Calculations on CdO (Fm-3m) (-1.6% biaxial strain in the (001) plane) with PET-OMAD-S (machine-learned potential) yield an atomic volume of 12.8 Å^3/atom. Experimentally, unstrained CdO (Fm-3m) has a volume of 12.95 Å³/atom (diffraction).
Calculations on Cu₂In₄SbPTe₄ (C222) with DFT-r2SCAN yield an atomic volume of 30.3 Å^3/atom.
Calculations on Rb2LiSb (F-43m) with DFT-r2SCAN yield an atomic volume of 34.3 Å^3/atom.
Calculations on MoCo4 (I4/m) with MACE-MPA-0 (machine-learned potential) yield an atomic volume of 11.5 Å^3/atom.
Calculations on CaAg4P2 (Cmmm) (at 2.5 GPa) with DFT-r2SCAN yield an atomic volume of 17.9 Å^3/atom.
Calculations on HfTaSi₂CGe₃ (Cm) with r²SCAN+SOC yield an atomic volume of 18.3 Å^3/atom.
With SCAN+rVV10, we obtain for Ti₃TaIn₂ (P4/mmm) (at 5 GPa) an atomic volume of 17.5 Å^3/atom.
Calculations on AuPbAs (P3m1) with DFT (LDA) yield an atomic volume of 23.0 Å^3/atom.
With DFT (LDA), we obtain for KRbMg₃GeP₄ (P2) (-2.4% strain applied along the [001] axis) an atomic volume of 23.5 Å^3/atom.
Calculations on ordered Sn₀.₂₅Ge₀.₇₅ (Imm2) with DFT-PBEsol yield an atomic volume of 25.6 Å^3/atom.
Calculations on GaTeH (P1) with rVV10 yield an atomic volume of 25.7 Å^3/atom.
Calculations on Al₃N₂P (Imm2) (biaxial ε∥ = -1.6%, (001) plane) with DFT-PBEsol yield an atomic volume of 12.9 Å^3/atom.
Calculations on Cs₂CoF₆ (Fm-3m) with PET-OMat-S (machine-learned potential) yield an atomic volume of 20.8 Å^3/atom. In experiments on Cs2CoF6 (Fm-3m), the volume is 19.68 Å³/atom (diffraction).
With GFN1-xTB (tight binding), we obtain for Ga₄NP₃ (P-4m2) an atomic volume of 20.0 Å^3/atom.
With DFT-r2SCAN, we obtain for SnO₂ (Pnma) an atomic volume of 11.6 Å^3/atom. As measured, SnO2 (P42/mnm) has a volume of 11.92 Å³/atom (diffraction).
With r²SCAN+SOC, we obtain for alpha-WSnO₄ an atomic volume of 13.8 Å^3/atom. When it is measured, the volume is 13.65 Å³/atom (diffraction).
With r²SCAN+rVV10, we obtain for TaS₂ (R-3m) an atomic volume of 19.9 Å^3/atom. When TaS2 (Fmm2) is measured, the volume is 35.06 Å³/atom (diffraction).
With r²SCAN+D3(BJ), we obtain for Sr3Ca3Pt3AgAu2 (C2) an atomic volume of 25.4 Å^3/atom.
With revTPSS, we obtain for TiRuFeGe (F-43m) (+3% uniaxial strain along [001]) an atomic volume of 12.8 Å^3/atom.
Calculations on CaZnP (C2/m) (+2% strain applied along the [010] axis) with DFT-PBEsol yield an atomic volume of 20.6 Å^3/atom.
Calculations on Sc₆AsPS₄ (C2/m) with PET-MAD-S 1.6 (machine-learned potential) yield an atomic volume of 18.4 Å^3/atom.
Calculations on Sc₂GeSe (C2/m) with PET-OMat-S (machine-learned potential) yield an atomic volume of 21.0 Å^3/atom.
Calculations on SiP (P6₃/mmc) with r²SCAN+D3(BJ) yield an atomic volume of 15.0 Å^3/atom. As measured, SiP (Cmc21) has a volume of 20.64 Å³/atom (293 K, diffraction).
Calculations on HfRuNiSi₂ (I-4m2) with MACE-MPA-0 (machine-learned potential) yield an atomic volume of 14.6 Å^3/atom.